Simulation summary

PET-MAD-S 1.6 (machine-learned potential) gives hexagonal pentaniobium trisilicide (-1% biaxial strain in the (11-20) plane) a mean atomic volume of 16.0 Å³/atom. In the lab, unstrained Nb5Si3 (I4/mcm) shows a volume of 16.03 Å³/atom (diffraction).